DFT results

At the DFT (r2SCAN) level, the point defect Al_B in BaAg2BSe4 (I-42m) (1 of 4 replaced) shows a unit-cell parameter a of 6.933 Å, a c-axis lattice parameter of 8.058 Å, an average distance from the impurity site to the 4 nearest atoms of 2.364 Å and a volume change per atom of 2.668 %.
At the hybrid DFT (HSE06) level, RbInMo2O8 (P-3m1) shows a computed widest gap in the density of states around EF of 5.708 eV and a computed E_LUMO − E_HOMO of 5.708 eV.
At the DFT (r2SCAN) level, Pd2Ge3 (Pnma) shows a formation energy of -0.26 eV atom⁻¹.
At the r²SCAN+SOC level, TiIrCo2 (P4/mmm) shows a DOS within ~0.4 eV of EF of 0.985 states/eV per atom.
At the r²SCAN+D3(BJ) level, a two-dimensional crystal of TiSnSSe3 (Cm) (1-layer) shows a formation energy of -0.78 eV atom⁻¹.
At the optB88-vdW level, the CaIr2In7 (100) surface (I4/mmm) (9.1 Å slab) shows a WF of 4.24 eV.
At the optB88-vdW level, the point defect Si_In (next to 1 In and 3 S) in In3GaSeS3 (Pm) (1 of 12 replaced) (remark: doubtful: it includes the strain energy of another functional's geometry) shows a substitution energy E_sub of 1.10 eV.
At the hybrid DFT (HSE06) level, Rb4BeP2 (R-3m) shows an atomic volume of 36.3 Å^3/atom.
According to HSE06+D3(BJ), the point defect Co_Ga in GaS (R-3m) (1 of 14 replaced) (remark: doubtful) has a computed widest gap in the density of states around EF of 0.833 eV. Experiment gives GaS (3-layer polytype, R-3m) a band gap of 2.55 eV (film, room-temperature photoluminescence).
At the DFT (r2SCAN) level, the point defect Hg_Al in ScInAl2N4 (C2/m) (1 of 8 replaced) shows a unit-cell parameter a of 10.30 Å, a b-axis lattice constant of 3.117 Å, a c-axis lattice parameter of 5.319 Å, an average distance from the impurity site to the 6 nearest atoms of 2.300 Å and a volume change per atom of 3.809 %.
At the DFT (PBEsol) level, the Ti4SiBi2 (101) surface (I4/mcm) (11.1 Å slab) shows a computed energy gap of 0.00 eV.
According to N12, the orthorhombic-I HfO2 (010) surface (5.0 Å slab) (remark: doubtful: it includes the strain energy of another functional's geometry) has a γ_surf of 1.60 J/m².
According to PBEsol+SOC, the β-Ni2P2O7 (110) surface (5.0 Å slab) (remark: not the ground state) has an E_vac − E_CBM of 6.22 eV.
According to MACE-MPA-0+D3(BJ) (machine-learned potential), the ordered InAs0.2Sb0.8 (010) surface (Cm) (6.8 Å slab) has a γ_surf of 0.59 J/m².
According to DFT (r2SCAN), the point defect v_Ni (q = 0) in TiNbNi (Ima2) (calculated in a cell of 24 atoms) has a DOS within ~0.4 eV of EF of 1.092 states/eV per atom.
At the HISS level, the point defect v_Ba (q = 0) (16-fold site) in Ba4SrGaAl5 (P-6m2) (calculated in a cell of 44 atoms) shows a DOS within ~0.4 eV of EF of 0.560 states/eV per atom.